| Crystal | Symmetry | Method | Formation energy per atom [eV atom⁻¹] | observed |
|---|---|---|---|---|
| Na1 Sb1 | P21/c | HSE06, corrected for spin-orbit coupling | -0.4 | formation enthalpy = -66.2 kJ/mol (at 298 K) |